Calculated properties

HSE06+D3 run on SnZrS₃ (Pnma) finished: calculated E_g (direct) = 1.28 eV, density ρ = 4.51 g/cm³, energy above the convex hull of competing phases = -9 meV atom⁻¹; vs experimental value: band gap = 1.21 eV (powder, optical measurement), density = 4.302 g/cm³ (orthorhombic, calculated from X-ray cell)
DFT-r2SCAN run on Os₃Ti₂Hf (P3̄m1) finished: density ρ = 15.11 g/cm³, energy above the convex hull of competing phases = 42 meV atom⁻¹, E_coh = 7.44 eV atom⁻¹, D(E_F) = 0.16 per eV per atom
DFT-r2SCAN run on chalcopyrite magnesium silicon arsenide finished: magnetic moment per atom = 0.00 μB/atom
DFT-r2SCAN run on SnVCo₂ (Fm3̄m) finished: calculated band gap E_g = 0.00 eV